orthorhombic Cd₂Zn₂SeTe₃ (Pmm2) | LAK (remark: doubtful: it includes the strain energy of another functional's geometry) | ΔHf -0.6 eV atom⁻¹
rhombohedral MoNi₃ (R-3m) | PBEsol | longitudinal sound speed in the polycrystalline material 5.701 km/s | vt (polycrystal) 2.558 km/s | θD from elastic constants 377.5 K
Ti2TaSe2Te4 (P3m1) | r2SCAN-L | DOS near EF (about ±0.2 eV) 0.676 states/eV per atom
monoclinic CoNiSi₂ (P2₁/m) | HSE06 | ΔHf -0.4 eV atom⁻¹
orthorhombic TiCuGa₂ (Cmcm), at the lattice parameters of ScCuGa₂ | HSE06 | calculated band gap 0.0 eV
tetragonal V₈Re (I4/mmm) | r²SCAN (remark: without LO-TO splitting) | highest phonon wavenumber at q = 0 (without LO–TO splitting) 300 cm^-1
Ag (Im-3m) | PET-OMat-S (machine-learned potential) | volume per atom 18 Å^3/atom [experimental value: Ag (Fm-3m): volume = 17.05 Å³/atom (293 K, diffraction)]
tetragonal Na₃AlF₆ (I4/mmm), at a pressure of 10 GPa | HSE06 | CBM effective mass 0.61 m_0